Compound	Symmetry	System	Theory	Remark	Result	lab value
ThCrS3	Pnma	(001) surface, 8.8 Å film	HSE	not the ground state; doubtful	calculated band gap 0.64 eV	-
Ge5 Si8 Sn1	Imm2	germanium-site carbon (site 3 of 5), sublattice concentration 1/10	LDA	-	calculated gap between filled and empty levels 0.127 eV	-
Al2 Hf1 Ti1	P4/mmm	neutral titanium-on-hafnium antisite defect, 32-atom supercell, elemental reference states	r²SCAN	-	defect formation energy -0.06 eV	-
Ti3Ni	-	(001) film, about 8 Å thick, with Fe for the outermost Ni	r²SCAN	-	work function 4.16 eV	-
S3 Se1 Sn2	Cm	-	r²SCAN	doubtful	hole mass (harmonic mean over directions) 0.598 m_e	-
Ge1 Te2 Y3	P-3m1	neutral tellurium-on-germanium antisite defect, supercell of 24 atoms	HSE12	-	density of states within about 0.4 eV of the Fermi level 0.326 states/eV per atom	-
Nb1 Ni2 Sn1	-	film, in (110) orientation,, with a thickness of about 11 Å	r²SCAN	-	density of states within about 0.2 eV of the Fermi level 0.522 states/eV per atom	-
Li6S2Se	I4/mmm	(101) surface, 15.8 Å film	HSE	-	calculated smallest direct gap 4.386 eV	-
Ag3 Al4 Ba2 Sn1	P-4m2	neutral silver-on-aluminum antisite defect (site 2 of 3), 30-atom supercell, elemental reference states	GGA-PBEsol	doubtful: it relaxed to a cell whose proportions differ from the given one's by over 8%	defect formation energy 0.36 eV	-
Co1 P1 Pd1(100) surface	P4/nmm	film 8.9 angstroms in thickness	GGA-PBEsol	-	work function 4.95 eV	-
Ga2Al3	R-3m	(10-11) surface, 5.0 Å film	vdW-DF-C09	doubtful: it includes the strain energy of another functional's geometry	surface energy 0.97 J/m2	-
Al2 Ru1	I4/mmm	aluminum-site palladium, with 25% palladium	HSE	-	calculated gap between filled and empty levels 0.000 eV	-
Cr2 Cu1 Te4	I4$_{1}$/amd	copper-site bismuth, sublattice concentration 1/4	r2SCAN+rVV10	-	density of states within about 0.4 eV of the Fermi level 0.288 states/eV per atom; spin polarisation near the Fermi level 30.56 %; net spin moment of the cell 22.75 μB; largest spin moment on one atom 3.278 μB	-
Al5 Ba5 Si1	P-6m2	neutral missing barium atom (16-fold site), 44-atom supercell, elemental reference states	PET-MAD-S 1.6 (machine-learned potential)	-	defect formation energy 1.45 eV	-
Ru1 Si1 Ta1	P2$_{1}$/m	-	GGA-PBEsol	-	calculated band gap 0.00 eV	Ru1 Si1 Ta1 (Ima2): band gap = 0 eV (a metal, no gap)
Ni9AlGe2	P4/mmm	neutral Al vacancy, 48-atom cell, from the pure elements	GGA-PBEsol	-	defect formation energy 4.11 eV	-
Al5 Co2 Cu2 Ir1(010) surface	C2/m	film 8.0 angstroms in thickness	MS1	doubtful: it includes the strain energy of another functional's geometry	surface energy 1.90 J/m2	-
Cu2 Hg1 S4 Si1(100) surface	I-42m	film 10.8 angstroms in thickness	MACE-MPA-0 (machine-learned potential)	-	surface energy 0.42 J/m2	-
Au1 Ru2 Y5	Fmmm	gold-site palladium, sublattice concentration 1/4	vdW-DF3-opt1	-	density of states within about 0.4 eV of the Fermi level 0.800 states/eV per atom	-
SnGeS2Se2	P3m1	neutral Se-on-S antisite (next to 3 Ge), 24-atom cell, from the pure elements	r²SCAN	doubtful: it includes the strain energy of another functional's geometry	defect formation energy 0.05 eV	-
Ce2Ni2Sn	Immm	(001) surface, 7.7 Å film	GGA-PBEsol	-	mean distance to the nearest neighbour 2.673 Å; distance between the film's outermost nuclei 6.612 Å; shortest distance between two atoms 2.468 Å	-
Ba1 F10 Sr1 Y2	C2/m	-	r²SCAN	-	mean electron mass 0.64 m_e	-
Al7 Ca1 Ni5	C2	-	optPBE-vdW	-	density of states within about 0.4 eV of the Fermi level 0.479 states/eV per atom	-
AuAl	I4/mcm	(110) surface, 12.3 Å film	r2SCAN+SOC	-	work function 4.37 eV	-
Cs1 Po1	P6$_{3}$/mmc	-	r²SCAN	-	lattice constant a 6.316 Å; lattice constant c 6.447 Å; density 5.098 g/cm³; mean distance to the nearest neighbour 3.605 Å; shortest distance between two atoms 3.223 Å	-
Mg1 O6 Po1 Sr2	C2/m	neutral missing strontium atom, 30-atom supercell, elemental reference states	OFR2	doubtful: it includes the strain energy of another functional's geometry	defect formation energy 9.42 eV	-
Au5 Cu3	Cmmm	neutral missing copper atom (next to 10 Au and 2 Cu), Au-rich case, periodic cell with 32 atoms	HSE	doubtful: it includes the strain energy of another functional's geometry	defect formation energy 0.42 eV	-
Cs3 P1 Se7 Sn1	P-1	neutral missing cesium atom (9-fold site), supercell of 24 atoms	LDA	-	net spin moment of the cell 0.966 μB; largest spin moment on one atom 0.158 μB	-
Cu1 Si3 Sr1	I4mm	silicon-site arsenic (5-fold site), sublattice concentration 1/27	vdW-DF2	-	density of states within about 0.4 eV of the Fermi level 0.275 states/eV per atom	-
Al1 Zr4(110) surface	I4/m	film 5.0 angstroms in thickness	r²SCAN	-	density of states within about 0.2 eV of the Fermi level 1.321 states/eV per atom	-
La2Pd4As3Te	P-4m2	-	PET-OMAD-S (machine-learned potential)	doubtful: it relaxed to a cell whose proportions differ from the given one's by over 8%	bulk modulus 108 GPa	-
Au1 Fe1 Sb4	P2$_{1}$/c	-	MACE-MPA-0 (machine-learned potential)	-	energy of formation -0.03 eV/atom	-